C6O10N10F2 (P21/c): theory against experiment

Volume: calculated: r2SCAN+rVV10 12.04 Å³/atom | measured: 12.67 Å³/atom (150 K, diffraction)